DFT results

the magnesium hafnium carbide MgHf₂C (R-3m, no. 166) was studied in r²SCAN, where its volume equals 18.0 Å³/atom.
In experiments on MgMoO4 (C2/m), the volume is 13.23 Å³/atom (293 K, diffraction). MgMoO4 (Cmcm) was studied in PET-OMAD-S (machine-learned potential), where its volume equals 13.1 Å³/atom.
Hf3TaCN3 (P3m1) was studied in GGA-PBEsol, where its volume equals 11.3 Å³/atom.
ordered Sc₀.₅Al₀.₅N (Pmmn, no. 59) was studied in r²SCAN, where its volume equals 9.9 Å³/atom.
Within r²SCAN, Sn3C2Si3 (P3m1) is found to have a volume of 18.5 Å³/atom.
Within WC, TaAl intermetallic (P4/nmm, no. 129) is found to have a volume of 17.1 Å³/atom.
the potassium gold carbide KAuC₂ (P4₂/mmc, no. 131) was studied in r2SCAN+rVV10, where its volume equals 23.6 Å³/atom.
Within LDA, HfPtNiCu intermetallic (Pmmm, no. 47) is found to have a volume of 13.7 Å³/atom.